Calculated properties

AuZnGa2 in Cmcm, No. 63 was studied in r2SCAN, where its near-Fermi-level density of states (DOS, window half-width ≈ 0.2 eV) equals 0.253 states/eV per atom. Within HSE06, C4H7BrINTe2 in Cc, No. 9 (+2% uniaxial strain along [001]) is found to have a volume per atom of 19 Å³ per atom. Within MACE-MPA-0 (machine-learned potential), antiperovskite Ba3SnO in Pm-3m, No. 221 (at 4 GPa) is found to have a volume per atom of 31 Å³ per atom. Measurements on Ba3SnO (Pm-3m) at ambient pressure find a volume of 32.34 Å³/atom (diffraction). Fe5Co2Ni5 in C2/m, No. 12 (+2.25% shear strain between [010] and [001]) was studied in PBEsol, where its near-Fermi-level density of states (DOS, window half-width ≈ 0.4 eV) equals 0.981 states/eV per atom, its electron spin polarization in an energy window around EF equals -43.34 %, its max. atomic spin moment ms equals 2.663 μB, its E_strained − E_unstrained equals 2.299 meV per atom and its shearing stress equals 3.039 GPa. CsMnBr3 in P63/mmc, No. 194 (+2% biaxial strain in the (0001) plane, other dimensions held) was studied in r2SCAN (remark: not the ground state; doubtful), where its directionally averaged hole effective mass (harmonic mean) equals 1.341 m0. C8H6N2O2Te4 in P-1, No. 2 (at 1.5 GPa) was studied in HSE06+D3(BJ), where its volume per atom equals 13 Å³ per atom. Ca3GeO in Imma, No. 74 (-1% uniaxial strain along [100]) was studied in HSE03, where its calculated smallest valence-to-conduction band gap at the same k-point equals 0.457 eV. As measured, unstrained Ca3GeO (Imma) has a band gap of 0.8 eV (powder, diffuse reflectance). Pb2ZnO3 in P-3m1, No. 164 was studied in sX-LDA, where its electron effective mass m* equals 0.27 m0. Within PBEsol, Mn2CoAl3 in P4/mmm, No. 123 (-3% biaxial strain in the (001) plane) is found to have an E_strained − E_unstrained of 16.36 meV per atom and a mean biaxial stress (tension positive) of -7.061 GPa. TiVFeCo in F-43m was studied in PBEsol, where its near-Fermi-level density of states (DOS, window half-width ≈ 0.2 eV) equals 0.959 states/eV per atom, its average Fermi velocity equals 2.356 10⁵ m/s, its electron spin polarization in an energy window around EF equals 58.42 % and its max. atomic spin moment ms equals 1.033 μB. Within HSE06, CoNi2Ga in P4/mmm, No. 123 (-3% biaxial strain in the (001) plane) is found to have a near-Fermi-level density of states (DOS, window half-width ≈ 0.2 eV) of 0.385 states/eV per atom, an electron spin polarization in an energy window around EF of -25.97 %, a max. atomic spin moment ms of 1.989 μB, an E_strained − E_unstrained of 11.15 meV per atom and a mean biaxial stress (tension positive) of -5.101 GPa. Within mBJ, Cd2Pb2S2SeTe in Amm2, No. 38 (on the lattice of Cd2Hg2S2SeTe) is found to have a directionally averaged hole effective mass (harmonic mean) of 0.485 m0.